Simulation summary

crystal; space group; case; method; remark; heat of formation [eV atom⁻¹]; lab value
PdP2 (palladium diphosphide); #15; -; DFT (PBE); -; -0.45; -
LaGaAs; #119; -; DFT (PBEsol); -; -0.88; -
In2GaAs3; #156; P3m1 atomic arrangement with 17% mixed pairs; SCAN; doubtful: it includes the strain energy of another functional's geometry; -0.30; -
SbScSe2Te; #160; -; PBE+D3(BJ); -; -0.81; -
TiHfN2; #187; -; DFT (PBE); -; -1.53; -
As2Pb2O7; Fd-3m; -; MACE-MPA-0 (machine-learned potential); -; -1.18; -
Pb2AsNbO6; #25; -; DFT (PBEsol); -; -1.71; -
β-lead(II) oxide; -; relaxed from Pca21; SevenNet-l3i5 (machine-learned potential); doubtful: it includes the strain energy of another functional's geometry; -1.10; formation enthalpy -215 kJ/mol (yellow, 298.15 K)
Al3As2Sb; #44; -; r2SCAN+rVV10; doubtful: it includes the strain energy of another functional's geometry; -0.46; -
CaAl2C2; P2/m; -; DFT (PBEsol); -; 0.20; -
Ti2Ag; I4/mmm; -; DFT (PBE); doubtful: it includes the strain energy of another functional's geometry; -0.05; formation enthalpy -6.901 kJ/mol (powder, direct synthesis calorimetry)
Hf3Ti2NbN6; #38; -; DFT (LDA); doubtful: it includes the strain energy of another functional's geometry; -2.21; -
BaCaO2; P-6m2; -; DFT (PBE); -; -2.53; -
WNbGe2Si2; #99; -; PET-MAD-S 1.6 (machine-learned potential); -; -0.20; -
KNaCr2Se4; C2/m; spins ferromagnetic; DFT (PBEsol); -; -0.78; -
AgAlPCl; #160; -; DFT (LDA); doubtful: it includes the strain energy of another functional's geometry; -0.44; -
SiSn; #225; -; SevenNet-0 (machine-learned potential); -; 0.32; -
Pt2Ir2GeSi3; Pm; -; PW91; doubtful: it includes the strain energy of another functional's geometry; -0.63; -
LuV4Al8; #139; -; DFT (PBE); -; -0.25; -
Cu2In2S3Se; #5; -; DFT (PBE); doubtful: it includes the strain energy of another functional's geometry; -0.46; -
Nb3SnS6Se2; #6; -; PBE+D3(BJ); -; -0.81; -
SiC; P-6m2; -; PBE+D3(BJ); -; 0.94; SiC (3C, F-43m): formation enthalpy -64 kJ/mol
Ge2ZrTiO6; #107; -; DFT (PBEsol); -; -2.30; -
Al4AsSb3; #38; -; PET-MAD-S 1.6 (machine-learned potential); -; -0.32; -
TaNbC2; #59; -; SevenNet-l3i5 (machine-learned potential); -; -0.58; -
Hg4S2TeSe; P-4m2; -; DFT (PBE); doubtful: it includes the strain energy of another functional's geometry; -0.12; -
TaNbSb2; #44; -; PET-MAD-S 1.6 (machine-learned potential); -; -0.08; -
Hg4SSeTe2; #156; -; MS2; doubtful: it includes the strain energy of another functional's geometry; -0.12; -
TiCrC2; #166; -; DFT (PBEsol); -; -0.44; -
W3SnS7Se; #156; -; PBE+D3(BJ); -; -0.64; -
AgCuSn2; #156; -; DFT (PBEsol); -; -0.04; -
SrSnO3; Imma; -; DFT (PBEsol); -; -2.33; -